Computed values

B2 VRu [Pm-3m], applied [001]–[110] shear of +3.6% | PBE | density of states within about 0.2 eV of the Fermi level: 1.648 states/eV per atom | mean Fermi velocity: 2.918 10⁵ m/s | energy relative to the unstrained cell: 5.924 meV/atom | shear stress: 3.808 GPa
hcp Sc [P6$_{3}$/mmc] | PBEsol | density of states within about 0.2 eV of the Fermi level: 1.913 states/eV per atom | mean Fermi velocity: 2.451 10⁵ m/s | shear modulus (Hill average): 34.38 GPa | Young's modulus (Hill average): 86.00 GPa | elastic constant C11: 106.9 GPa | elastic constant C12: 39.10 GPa [expt.: shear modulus = 29.7 GPa (α), Young's modulus = 74.4 GPa (CRC handbook value), C11 = 98.1 GPa (α, close-packed hexagonal, single crystal, 300 K), C12 = 39.7 GPa (single crystal)]